First-principles data

Formula & Space group & System & Functional & Remark & Result & experiment \\
\hline
Sc$_5$In$_2$Si & I4/mcm & - & r2SCAN & - & elastic shear modulus 37 GPa; Young's modulus E 95 GPa & - \\
film of CdF$_2$ (110) on Cu$_2$HgGeS$_4$ (110) & - & - & r2SCAN+rVV10 with HSE06 band edges & - & hole barrier from CdF$_2$ into Cu$_2$HgGeS$_4$ -4.22 eV; electron barrier from Cu$_2$HgGeS$_4$ into CdF$_2$ -0.0739 eV & - \\
film of Ca$_5$P$_3$O$_{12}$F (11$\bar{2}$0) on Ge (111) & - & - & r2SCAN+rVV10 with HSE06 band edges & - & hole barrier from Ca$_5$P$_3$O$_{12}$F into Ge -3.95 eV; electron barrier from Ge into Ca$_5$P$_3$O$_{12}$F 2.93 eV & - \\
amorphous ZrO$_2$ covered by CrRu & - & - & r2SCAN with HSE06 band edges & a learned potential made the glass; doubtful & hole Schottky barrier 3.65 eV & - \\
film of hexagonal C (0001) on Cu$_2$ZnGeSe$_4$ (101) & - & - & r2SCAN+rVV10 with HSE06 band edges & this method failed a lab check: a barrier's change between two metals on one substrate & electron Schottky barrier -0.0818 eV; hole Schottky barrier 0.877 eV & - \\
Co (10$\bar{1}$0)–PdSe$_2$ monolayer interface & - & - & r2SCAN+rVV10 & the sheet didn't stay whole & rigid work of separation 3.76 J m-2; monolayer–substrate separation 1.58 Å; contact work function 4.80 eV; E$_{vac}$(with sheet) − E$_{vac}$(without sheet) 0.436 eV & - \\
amorphous Al$_2$O$_3$ covered by RuZr & - & - & r2SCAN & a learned potential made the glass; this method failed a lab check: effective work function on HfO₂ & effective workfunction Φ$_{eff}$ 3.67 eV & - \\
RuSb$_2$ (101) with a Mo$_3$Ge (100) overlayer & - & - & r2SCAN+rVV10 & this method failed a lab check: work of separation & separation work 3.40 J m-2 & - \\
MgZnS$_2$ & P$\bar{4}$m2 & - & HSE06 & - & theoretical E$_{gap}$ 3.81 eV & - \\
HfSi$_2$O$_6$ & C2/c & - & HSE06 & - & theoretical E$_{gap}$ 7.44 eV & - \\
Ti$_6$AlSn & P2$_1$/m & without spin polarization & r2SCAN & - & volume 17.2 A^3/atom & - \\
Ni$_3$ZnSi$_2$ & P1 & - & r2SCAN & - & volume 11.3 A^3/atom & - \\
film of Ta$_2$C (01$\bar{1}$1) on ZrSiO$_4$ (110) & - & - & r2SCAN+rVV10 with HSE06 band edges & this method failed a lab check: a barrier's change between two metals on one substrate & electron Schottky barrier 1.47 eV; hole Schottky barrier 5.02 eV & - \\
CrNi$_8$ & I4/mmm & - & r2SCAN+rVV10 & - & net magnetization 0.80 Bohr magnetons per atom & CrNi8 (alloy, Fm-3m): saturation moment per atom 0.0415 μB (5 K, SQUID magnetometry) \\
HfZr$_2$N & Cmc2$_1$ & - & r2SCAN & - & bulk modulus K 139 GPa & - \\
GaAs (110) with a Co$_2$FeAl (110) overlayer & - & - & r2SCAN+rVV10 & this method failed a lab check: work of separation & separation work 2.27 J m-2 & - \\